First-principles data

## LaScBr4Cl2 (Pm), -1.5% uniaxial strain along [001]
DFT (LDA) results
remark: doubtful: the cell may not be fully relaxed
average electron effective mass: 2.07 m₀

## Li4ZrS3O (Cmc21), +1.6% uniaxial strain along [100], other dimensions held
PET-MAD-S 1.6 (machine-learned potential) results
strain energy per atom: 0.960 meV per atom
tension-positive uniaxial stress: 1.081 GPa

## HgPb2Sn (#8)
DFT-PBEsol results
density of states at the Fermi level: 0.496 states/eV per atom
Fermi velocity averaged over the Fermi surface: 10.36 10⁵ m/s

## SrCu2B2O6 (#140)
PBEsol+D3(BJ) results
remark: not the ground state
maximum atom-resolved spin moment: 0.005 Bohr magnetons

## Y2Mn2O7 (#227)
SCAN results
magnetization M: 0.55 Bohr magnetons per atom
experiment: saturation moment per atom = 0.4818 μB (powder, 5 K, magnetization versus field)

## cubic lead titanium oxide, Pmmm initial structure
WC results
remark: doubtful: it includes the strain energy of another functional's geometry
ΔE (vs. P4mm phase): -5.44 meV per atom

## Sn4S5Se3 (#8), ordered Cm structure with 33% unlike-atom pairs
DFT (r2SCAN) results
remark: doubtful: it includes the strain energy of another functional's geometry
formation energy per atom: -0.45 eV/atom

## Ni2PI (#31)
DFT-PBE results
formation energy per atom: -0.15 eV/atom

## Y2ZnSe4 (#227)
DFT-PBEsol results
unit-cell parameter a: 11.35 Å
density ρ: 5.074 g/cm3
mean nearest-neighbor separation: 2.578 Å

## GeScSbTe4 (R3m), +1.6% biaxial strain in the (0001) plane
DFT (LDA) results
calculated band gap E_g: 0.00 eV

## Pb3Sn2Se2Te3 (#107), P = 2 GPa
DFT (r2SCAN) results
average volume per atom: 30.5 Å³/atom

## GaAl2 (P-3m1), +4.5% shear strain between [1-100] and [0001]
DFT-PBEsol results
DOS within ~0.2 eV of E_F: 0.384 states/eV per atom
strain energy per atom: 0.803 meV per atom
τ: 0.200 GPa

## CaHfFe4 (#216)
MACE-MPA-0 (machine-learned potential) results
remark: without LO-TO splitting
ω_max(Γ): 237 cm-1

## chromium diselenide (CrSe2), nanosheet
DFT-PBEsol results
remark: not the ground state
mean nearest-neighbor separation: 2.455 Å
thickness between the outermost atoms: 2.979 Å
unit-cell parameter a: 3.381 Å
⟨d_NN⟩ (Cr site, 6-fold coordination): 2.455 Å

## PdNi3Si2 (#164)
SevenNet-0 (machine-learned potential) results
average volume per atom: 11.9 Å³/atom

## Sc3YAl2N6 (#8)
DFT (LDA) results
remark: doubtful: it includes the strain energy of another functional's geometry
formation energy per atom: -1.81 eV/atom